alpha-ditantalum carbide (P-3m1); HSE06, corrected for spin-orbit coupling; enthalpy of formation: -0.8 eV per atom; vs measured: formation enthalpy -51 kcal/mol (298 K)
indium monoantimonide-I; PBE+D3; enthalpy of formation: 0.0 eV per atom; vs measured: formation enthalpy -30.5 kJ/mol (298.15 K)
cubic Laves phase HfMo2; vdW-DF-cx; enthalpy of formation: -0.1 eV per atom; vs measured: formation enthalpy -19.2 kJ/mol (powder, high-temperature direct synthesis calorimetry)
cubic Laves phase ZrFe2; MS2; enthalpy of formation: -0.2 eV per atom; vs measured: formation enthalpy -75 kJ/mol, or -0.259 eV per atom (give or take 0.021, at 298 K, from a review of thermodynamic studies)
YbIn3 (Pm-3m); r²SCAN+rVV10, corrected for spin-orbit coupling; enthalpy of formation: -0.5 eV per atom
Ti4O7 (P-1); r2SCAN; enthalpy of formation: -3.3 eV per atom; vs measured: formation enthalpy -3404.5 kJ/mol (single crystal, 298.15 K, 3rd law equilibria)
Bi7O5F11 (C2); r2SCAN; enthalpy of formation: -2.2 eV per atom
dimercury difluoride (I4/mmm); PBEsol; enthalpy of formation: -1.2 eV per atom; vs measured: formation enthalpy -485 kJ/mol for Hg2F2 (298 K)
Ba5Nb4O15 (P-3m1); revPBE; enthalpy of formation: -2.8 eV per atom
calcium aluminum silicon nitride (Cc); optB88-vdW; enthalpy of formation: -1.5 eV per atom
Ba6BiB3S12 (P2_1/c); optB88-vdW; enthalpy of formation: -1.6 eV per atom
L10 FePt (P4/mmm); PBEsol; enthalpy of formation: -0.2 eV per atom; vs measured: formation enthalpy -45.9 kJ/mol (give or take 0.02)
BaTm2ZnO5 (Pnma); LDA; enthalpy of formation: -3.3 eV per atom
type-II clathrate Na3Si17; vdW-DF3-opt2; enthalpy of formation: 0.0 eV per atom
rhombohedral nickel sulphide; r²SCANh; enthalpy of formation: -0.6 eV per atom; vs measured: formation enthalpy -82 kJ/mol, or -0.425 eV/atom (millerite, 298.15 K)
cubic Laves phase LaIr2; HSE06; enthalpy of formation: -0.8 eV per atom
diaoyudaoite (sodium β-alumina); B3LYP; enthalpy of formation: -3.3 eV per atom
marcasite-type ruthenium diphosphide (Pnnm); PBE; enthalpy of formation: -0.6 eV per atom
CdI2-type GeI2 (P-3m1); LDA; enthalpy of formation: -0.3 eV per atom; vs measured: formation enthalpy -77.83 kJ/mol, or -0.2689 eV/atom (powder, 298 K, solution calorimetry)
α-SnS (Pnma); vdW-DF3-opt2; enthalpy of formation: -0.5 eV per atom; vs measured: formation enthalpy -100 kJ/mol (298 K)
chromite (FeCr2O4); revTPSS; enthalpy of formation: -1.7 eV per atom; vs measured: formation enthalpy -1407.2 kJ/mol, or -2.0835 eV/atom
α-beryllium dichloride (Ibam); optB88-vdW; enthalpy of formation: -1.7 eV per atom; vs measured: formation enthalpy -494 kJ/mol, or -1.71 eV/atom (SiS2 type)
NaCeP2Se6 (P21/c); MS2; enthalpy of formation: -0.8 eV per atom
chromic bromide (R-3); LAK; enthalpy of formation: -1.1 eV per atom; vs measured: formation enthalpy -432.6 kJ/mol (298.15 K)
rocksalt cerium(III) nitride; r²SCAN+rVV10; enthalpy of formation: -1.8 eV per atom; vs measured: formation enthalpy -340.2 kJ/mol
melilite-type Sr2CdGe2OS6; PBEsol; enthalpy of formation: -1.3 eV per atom
rock-salt SrTe (Fm-3m); r²SCAN+rVV10, corrected for spin-orbit coupling; enthalpy of formation: -2.0 eV per atom
antimony(III,V) oxide (Pna2_1); BEEF-vdW, with its ensemble's spread; enthalpy of formation: -1.3 eV per atom; vs measured: formation enthalpy -907.5 kJ/mol for Sb2O4 (cervantite, 298.15 K)
α-dicobalt silicate; r²SCAN+rVV10; enthalpy of formation: -2.0 eV per atom; vs measured: formation enthalpy -353 kcal/mol, or -2.19 eV/atom (single crystal, 298 K)
Pd2ZrGa (Fm-3m); MACE-MPA-0 (a learned potential that was trained on PBE), at its own relaxed structure and not DFT's; enthalpy of formation: -0.7 eV per atom
α-Na2B4O7 (P-1); PBEsol; enthalpy of formation: -2.4 eV per atom; vs measured: formation enthalpy -786.6 kcal/mol (298 K, crystalline)
D022 VNi3 (I4/mmm); AM05; enthalpy of formation: -0.3 eV per atom